Calculations on the (100) surface of tetragonal SrTiO3 (I4/mcm) (5.5 Å film) with rev-vdW-DF2 yield an E_vac − E_VBM of 5.71 eV. Measurements on SrTiO3 (cubic perovskite, Pm-3m) find an ionisation energy of 7.5 eV ((001) face, photoelectron spectroscopy). Calculations on a neutral magnesium-site vacancy (site 1 of 3) in Mg1 Mn1 Te2 (P3m1) (36-site supercell) with DFT-PBEsol yield an average outward displacement of the defect's nearest neighbors of -0.252 Å and a largest host-atom relaxation distance of 0.262 Å. Calculations on the (001) surface of MnP-type NiSi (Pnma) (5.6 Å film) with DFT-PBE yield a surface energy per unit area of 1.84 J m-2. With HSE06@PBE, we obtain for the (11-20) surface of TlBiSeTe (R3m) (8.7 Å film) a calculated VBM–CBM gap of 1.28 eV. With PBE+D3(BJ), we obtain for a free-standing 2D crystal of ordered Nb0.5Ta0.5O2 (Cm) (number of layers: 2) a cleaving energy of 0.48 J m-2. Calculations on Mg1 O3 Zn2 (100) (Cmc2_1) (14.6 Å slab) with WC (remark: doubtful: it includes the strain energy of another functional's geometry) yield a surface energy per unit area of 1.29 J m-2. Calculations on Bi1 In2 Sb1 (11-20) (R3m) (4.8 Å slab) with PET-MAD-S 1.6+D3(BJ) (machine-learned potential) yield a surface energy per unit area of 0.45 J m-2. With HSE06@PBE, we obtain for phenacite-type trigermanium tetranitride (0001) (7.7 Å slab) an E_vac − E_VBM of 6.79 eV. With HSE06@PBE, we obtain for La1 Nb1 O8 Si2 (100) (I-4m2) (10.3 Å slab) a calculated direct band gap of 4.461 eV. Calculations on Mg2 Pd1 Pt1 (010) (C2/m) (7.5 Å slab) with DFT-PBE yield a surface energy per unit area of 1.07 J m-2. With DFT (LDA), we obtain for the (010) surface of TiNiS2 (Imm2) (11.2 Å film) a calculated VBM–CBM gap of 0.00 eV. With MACE-MPA-0 (machine-learned potential), we obtain for ordered Sn0.5Si0.5O2 (C2) a bulk modulus of 21 GPa.